Calculated properties

When BaSrHg2Sb2 (P-3m1) (at 4 GPa) is calculated with HSE, the calculated band-gap energy is 0.00 eV.
We ran TASK on BaHfSe3 (Amm2) and found that its calculated smallest valence-to-conduction band gap at the same k-point is 1.649 eV.
When Ag5PdAl (P1) (under 16 GPa pressure) is calculated with r²SCAN, the density of states within about 0.2 eV of the Fermi energy is 0.272 states/eV per atom.
When Sc6In2N (Fm-3m) (+1.5% (111) biaxial strain) is calculated with rSCAN, the density of states within about 0.2 eV of the Fermi energy is 0.999 states/eV per atom.
We ran MS2 on HfSe2 (Pnma) (remark: doubtful: it includes the strain energy of another functional's geometry) and found that its formation energy is -1.17 eV atom⁻¹.
When Cd2Zn4Se3Te3 (P3m1) is calculated with Stillinger-Weber (force field), the V/N is 27.1 Å^3/atom.
We ran r²SCAN on NiAg2Cu2Ir2 (P1) (Cm atomic arrangement with 82% mixed pairs) and found that its V/N is 13.8 Å^3/atom.
We ran vdW-DF-cx on inverse spinel dimagnesium titanate (Imma) (+3% (001) biaxial strain) (remark: doubtful) and found that its m_h* (harmonic average over directions) is 2.934 m_e.
When BaLaMn2S5 (P4/mmm) (under 2 GPa pressure) is calculated with PBEsol+SOC, the density of states within about 0.2 eV of the Fermi energy is 0.409 states/eV per atom, the maximum spin magnetic moment on a single atom is 3.539 μB and the maximum absolute site-resolved orbital moment m_orb is 0.007 μB.
When Sc4SnC2Se (P-6m2) is calculated with optB86b-vdW, the V/N is 17.2 Å^3/atom.
We ran GGA-PBEsol on ordered W0.5Mo0.5O3 (R3m) (-1.5% (0001) biaxial strain) and found that its E(ε) − E(0) is 4.759 meV/atom and its avg. in-plane stress (+ = tension) is -3.579 GPa.
We ran GGA-PBEsol on potassium hexafluorophosphate (KPF6) (R-3) (shear strain of +5.4% between the [0001] and [11-20] directions) and found that its m_h* (harmonic average over directions) is 4.777 m_e, its E(ε) − E(0) is 0.887 meV/atom and its τ is 0.389 GPa.
We ran r²SCAN on BaCu2O2 (I41/amd) (+3% (001) biaxial strain) (remark: doubtful) and found that its lattice parameter c is 9.815 angstrom and its shortest Ba–neighbor distance in the first coordination shell is 2.591 angstrom. As measured, unstrained BaCu2O2 (I41/amd) has a = 5.722, c = 10.064 Å (diffraction).
When LiZnSeH (R-3m) is calculated with M06, the calculated band-gap energy is 4.24 eV.
We ran SevenNet-0 (machine-learned potential) on Ga4Al4P5As3 (Pmm2) and found that its softest optical mode frequency at q = 0 (negative if unstable) is 71.31 cm-1.
When an atomically thin sheet of indium(II) selenide (InSe) is calculated with GGA-PBEsol, the VBM depth below vacuum is 6.02 eV.
We ran HSE12s on Ni3AgSn3 (Cm) and found that its density of states within about 0.2 eV of the Fermi energy is 0.352 states/eV per atom.
We ran rVV10 on C5H5Cl3GaN (P21/c) and found that its mass density is 1.946 g cm⁻³, its average distance from each atom to its closest neighbor is 1.388 angstrom, its unit-cell edge length a is 6.324 angstrom, its b is 15.82 angstrom, its lattice parameter c is 9.695 angstrom and its lattice angle β of the conventional cell is 116.1 deg. When it is measured, a = 6.343, b = 15.94 Å (single crystal, 123 K, single-crystal X-ray diffraction, on the paper's own axes).
We ran rev-vdW-DF2 on Ti2Ta2Se7Te (Pm) (-1% biaxial strain in the (001) plane) and found that its calculated band-gap energy is 0.00 eV.
We ran r²SCAN on Zn3InAlSe6 (R3) (+1.5% (0001) biaxial strain) and found that its strong optical absorption onset E_onset at 10 μm⁻¹ is 3.204 eV, its reflectivity R(λ = 589 nm) is 22.32 %, its refractive index at a wavelength of 589 nm is 2.784, its Im(ñ) at 589 nm is 0.128, its refractive index at a wavelength of 193 nm is 2.373 and its Im(ñ) at 193 nm is 2.006.
We ran r²SCAN on La3Pd4Cu4 (Immm) (+0.5% uniaxial strain parallel to [100]) and found that its V/N is 19.5 Å^3/atom.
When CaS2 (C2/c) is calculated with mBJ, the m_h* (harmonic average over directions) is 1.183 m_e.
We ran DFT-LDA on EuCuSF (P4/nmm) (+1% uniaxial strain parallel to [001]) and found that its net magnetization is 1.75 μB/atom.
When Ga3BPAs2Sb (P1) is calculated with PET-OMAD-S (machine-learned potential), the softest optical mode frequency at q = 0 (negative if unstable) is 81.65 cm-1.